Computed values

Calculations on HfPd2O6 (P-31m) with HSE yield a computed Eg of 2.83 eV. Calculations on the (100) face of ZrNi2In5 (I4/mmm) (film thickness 6.5 Å) with HSE (remark: doubtful: it includes the strain energy of another functional's geometry) yield an E_surf of 1.13 J/m^2. With N12-SX, we obtain for In3Al2PAs4 (Imm2) a computed Eg of 1.55 eV. With r²SCAN, we obtain for Ca2PtPd3Al4 (P-4m2) a N(E) within ~0.4 eV of EF of 0.456 states/eV per atom. Calculations on an O dopant on a S site (site 2 of 4) in wurtz-kesterite Ag2ZnSiS4 (substitution level 1/16) with HSE yield a computed max. energy gap near EF of 2.885 eV and a computed occupied-unoccupied gap of 2.885 eV. Experiment gives undoped Ag2ZnSiS4 (Pc) an optical gap of 3.28 eV (at an unstated temperature, by diffuse reflectance spectroscopy). With HISS, we obtain for BaZn2 (Imma) a N(E) within ~0.2 eV of EF of 0.480 states/eV per atom. Calculations on a Co dopant on a Pt site in PtAl5 (I4/mcm) (substitution level 1/4) with r²SCAN yield an energy of substitution of 1.29 eV. Calculations on a neutral vacant Ti site in KTiS2 (R3m) (28-atom host supercell) with HSE yield a N(E) within ~0.4 eV of EF of 0.281 states/eV per atom. Calculations on ZrIr3Ge4 (Pm) with LDA yield a N(E) within ~0.4 eV of EF of 0.489 states/eV per atom. With r²SCAN, we obtain for CoPd5Cu6Sn4 (Fmmm) a N(E) within ~0.4 eV of EF of 0.377 states/eV per atom, a spin polarisation near the Fermi level of -0.07 % and a maximum atom-resolved spin moment of 1.770 μ_B. Calculations on the (001) face of perovskite calcium metaplumbate (film thickness 8.5 Å) with HSE yield a mean nearest-neighbor separation of 2.154 angstrom, an extent of the slab's atomic coordinates along the surface normal of 7.365 angstrom and a closest atom–atom distance of 2.026 angstrom. Calculations on Ga7Te10 (R32) with r²SCAN yield a ΔHf of -0.41 eV per atom. In experiments on Ga7Te10 (R32), the formation enthalpy is -958 kJ/mol (relying on a tabulated enthalpy of Ga₂Te₃, at 298 K, by the electromotive force method). Calculations on the (001) face of Mg2PdSn2 (I41/amd) (film thickness 14.7 Å) with GGA-PBEsol yield a N(E) within ~0.2 eV of EF of 0.426 states/eV per atom. With GGA-PBEsol, we obtain for the (110) face of PbSnO3 (lead metastannate) (C2/m) (film thickness 12.7 Å) an IP of 5.43 eV. Calculations on As2SSe2 (R-3m) with rev-vdW-DF2 yield a lowest optical-branch frequency at the BZ center (negative for an imaginary mode) of 61.26 1/cm. Calculations on In substituting for Au in Sc2AuAl3 (R-3m) (1 in 8) with r2SCAN+SOC yield an energy of substitution of 1.45 eV. With r²SCAN, we obtain for a neutral vacant O site (site 1 of 2) in Ca3TaO6 (R-3) (40-atom host supercell) a N(E) within ~0.4 eV of EF of 0.750 states/eV per atom. With GGA-PBEsol, we obtain for Hf substituting for La in La2Pt3Ga4Al (P-4m2) (1 in 8) (remark: doubtful) an energy of substitution of 1.70 eV. Calculations on the (100) surface of SrCrMn2F8 (Cmmm) (7.0 Å film) with r²SCAN (remark: not the ground state) yield a maximum atom-resolved spin moment of 4.360 μ_B. Calculations on MnCr3Ga2 (Amm2) with MACE-MPA-0 (machine-learned potential) yield a ΔHf of -0.09 eV per atom. Calculations on the (001) face of Rh4InSe8 (F-43m) (film thickness 10.5 Å) with r²SCAN yield an electron work function of 5.44 eV. Calculations on a neutral vacant La site (next to 3 As, 1 Sb and 2 Te) in La4SbAs2Te (P2/m) (pure-element reservoirs, 32-atom supercell) with r2SCAN+D3(BJ) yield an E_form of 4.19 eV. With SevenNet-0 (machine-learned potential), we obtain for the (11-20) face of Mg2Pd4In3 (P-3m1) (film thickness 6.8 Å) an E_surf of 0.70 J/m^2. With PET-OMat-S (machine-learned potential), we obtain for Hf2Nb2CN3 (P2/m) a bulk modulus B0 of 256 GPa. With r²SCAN, we obtain for an As dopant on a Si site in Ti2VSi2 (P4/mbm) (substitution level 1/12) a cell length a of 6.448 angstrom, a unit-cell parameter c of 3.492 angstrom, an average distance from the impurity site to the 9 nearest atoms of 2.576 angstrom and a volume change per atom of 0.379 %. With r2SCAN+D3(BJ), we obtain for GaAlSe3 (Cmc21) a computed direct band gap of 2.325 eV. With LAK, we obtain for a Lu dopant on a Mo site (site 1 of 2) in MoN (molybdenum mononitride) (P63/mmc) (doped with 6.25% lutetium) a N(E) within ~0.4 eV of EF of 0.371 states/eV per atom. With HSE, we obtain for a neutral vacant Ni site in LaPd8Ni4 (I4/mmm) (26-atom host supercell) (remark: doubtful: the cells may be in different spin or electronic states, so their differences needn't come from the stated change) a total spin moment ms of the cell of 9.421 μ_B and a maximum atom-resolved spin moment of 1.442 μ_B. Calculations on Y2Al3 (Cmcm) with r²SCAN yield a N(E) within ~0.4 eV of EF of 0.614 states/eV per atom. With GGA-PBEsol, we obtain for a F dopant on an O site (next to 3 Na, 2 Ni and 1 Pb) in Na2NiPbO4 (P2/m) (doped with 12.5% fluorine) (remark: doubtful: the moment doesn't fit the electron count, so bands are partly filled on this k-mesh) a computed max. energy gap near EF of 1.156 eV and a computed occupied-unoccupied gap of 0.000 eV. Calculations on the (001) face of HfNbAg (P4/nmm) (film thickness 9.6 Å) with HSEsol+SOC (remark: doubtful: it includes the strain energy of another functional's geometry) yield an E_surf of 3.52 J/m^2. Calculations on the (010) face of Sc3NiZn2 (Cmmm) (film thickness 13.7 Å) with HSE (remark: doubtful: it includes the strain energy of another functional's geometry) yield an E_surf of 1.43 J/m^2.